ScCu<sub>4</sub>Sn (space group I-4m2, no. 119), no spin | r2SCAN | cell volume per atom 14.6 Å³ per atom
Cs2CoO3 (space group Cmcm) | r2SCAN+U | cell volume per atom 22.4 Å³ per atom
Eu<sub>3</sub>H(11-21) (space group P6<sub>3</sub>/mcm, no. 193) | RPBE | DFT (RPBE) adsorption energy for H* -0.68 eV
YInS<sub>3</sub> (space group Cmc2<sub>1</sub>, no. 36) | HSE06+D3 | enthalpy of formation -1.52 eV/atom
Zr<sub>2</sub>PtSi<sub>2</sub> (space group Immm, no. 71) | r2SCAN | volumetric mass density 8.51 g/cm^3 | signed distance to the hull of all other phases (positive above) 34 meV per atom | cohesive energy per atom 6.37 eV/atom | density of states at the Fermi level 0.48 per eV per atom
ZnTe (zinc telluride), (110) surface plane, against: water | HSE06, as a correction to r2SCAN+rVV10 | ionization potential from the HSE06 hybrid functional 5.63 eV | HSE06 electron affinity 3.31 eV; vs lab value: ionisation energy 5.76 eV ((110) face); ZnTe (F-43m): electron affinity 3.5 eV (approximate value)
CoRu<sub>6</sub>Al (space group P4/mmm, no. 123) | r2SCAN | computed VBM–CBM gap 0.00 eV
Ca4Hf3TiO12 (space group I4mm) | r2SCAN+rVV10 | cell volume per atom 13.2 Å³ per atom
FeNbS<sub>3</sub> (space group P2<sub>1</sub>/m, no. 11) | r2SCAN+rVV10 | energy barrier for interlayer sliding 4.14 meV/Å^2
ZnAl<sub>2</sub>GeN<sub>4</sub>(010) (space group Pmn2<sub>1</sub>, no. 31) | r2SCAN (remark: on (010), next to N and Zn) | energy of dissociatively adsorbed H<sub>2</sub> with adjacent fragments, using the r²SCAN functional -1.43 eV
chalcopyrite MgSiAs2 (space group I-42d) | HSE06 | computed direct gap E<sub>g</sub>^dir 1.81 eV | computed energy gap including spin-orbit interaction 1.76 eV; vs lab value: band gap 1.83 eV
Sc11Ge10 (space group I4/mmm), (110) surface | r2SCAN | WF 4.54 eV
Zr<sub>4</sub>AlC<sub>2</sub> (space group Cmcm, no. 63), isolated Se impurity | r2SCAN | solution energy of Se on the C site -2.40 eV | ΔH<sub>sol</sub>(Se on C site) at saturation 0.84 eV | relaxation volume of Se on the C site 15.0 Å³
La<sub>3</sub>Ni<sub>3</sub>Sn (space group P6<sub>3</sub>/m, no. 176) | r2SCAN | K<sub>0</sub> 47 GPa
InOF (indium oxide fluoride) (space group Fddd, no. 70) | derived from a search for surface states (r2SCAN) (remark: may differ on a face or cut of like energy) | semilocal E<sub>g</sub>(surface)/E<sub>g</sub>(bulk) 95 %
CaTi<sub>2</sub>Rh<sub>3</sub> (space group P4/mmm, no. 123) | r2SCAN | G 53 GPa | elastic modulus (E) 141 GPa
WO3 (space group P21/c), interstitial Li | a hydrogen-like model (on r2SCAN's band mass) (remark: a hydrogen-like estimate) | E<sub>C</sub> − E<sub>D</sub> 0.02 eV | energy separation between the deepest defect level and the nearest band edge 0.02 eV
Hf<sub>5</sub>ZrC<sub>4</sub>(001) (space group C2/m, no. 12) | r2SCAN | surface energy σ 2.22 J/m²
Ca<sub>2</sub>AlO<sub>3</sub>Br (space group P4/nmm, no. 129) | r2SCAN+U, scaled to measurement | r2SCAN+U-derived photon energy of Mn(II) emission 1.82 eV
Ta2VO6 (space group P42/mnm) | PBEsol | G 93 GPa | elastic modulus (E) 243 GPa
Y<sub>4</sub>SbTe<sub>3</sub>(201) (space group Cmmm, no. 65) | r2SCAN | WF 3.18 eV
Ca<sub>16</sub>CrSi<sub>7</sub>O<sub>32</sub> (space group P1, no. 1) | r2SCAN | enthalpy of formation -3.25 eV/atom
Fe4Ti2O9 (space group Cc), (010) surface | r2SCAN+U | NH<sub>3</sub> adsorption energy at a metal or metalloid cation site -1.67 eV
LaAsS<sub>4</sub> (space group P2<sub>1</sub>/m, no. 11) | G0W0 from r2SCAN (with r2SCAN's spin-orbit coupling added) | smallest direct bandgap in single-shot GW (G₀W₀) with spin–orbit effects 2.81 eV | computed ΔE<sub>g</sub> (direct minus fundamental, SOC-corrected G0W0) 0.03 eV
Ti<sub>2</sub>AlGe<sub>3</sub> (space group Amm2, no. 38) | r2SCAN | volumetric mass density 5.92 g/cm^3 | cohesive energy per atom 4.51 eV/atom | density of states at the Fermi level 0.354 per eV per atom
KAg<sub>3</sub>TiTe<sub>4</sub> (space group P-43m, no. 215) | HSE06 | computed VBM–CBM gap 2.00 eV
Hf<sub>12</sub>TiN<sub>7</sub>F (space group P1, no. 1), no spin | r2SCAN | volumetric mass density 12.80 g/cm^3 | cohesive energy per atom 6.92 eV/atom | density of states at the Fermi level 0.561 per eV per atom
VAs (space group Cmcm), (011) surface, slab: large | RPBE | DFT (RPBE) adsorption energy for O* -1.43 eV
sulvanite-type Cu<sub>3</sub>NbTe<sub>4</sub>, neutral copper vacancy defect | r2SCAN | total magnetic moment difference (cell with one vacancy minus perfect cell) 0.00 Bohr magnetons
vanadium aluminium carbide MAX phase (space group P6<sub>3</sub>/mmc, no. 194), isolated Se impurity | r2SCAN | solution energy of Se on the C site 2.68 eV | ΔH<sub>sol</sub>(Se on C site) at saturation 4.55 eV | relaxation volume of Se on the C site 13.9 Å³
Ni<sub>2</sub>Te<sub>4</sub>I (space group C2/m, no. 12) | r2SCAN+rVV10 | G 12 GPa | elastic modulus (E) 33 GPa
Y2HfO5 (space group Cmcm) | DD-r2SCANH with spin-orbit coupling | computed VBM–CBM gap 7.01 eV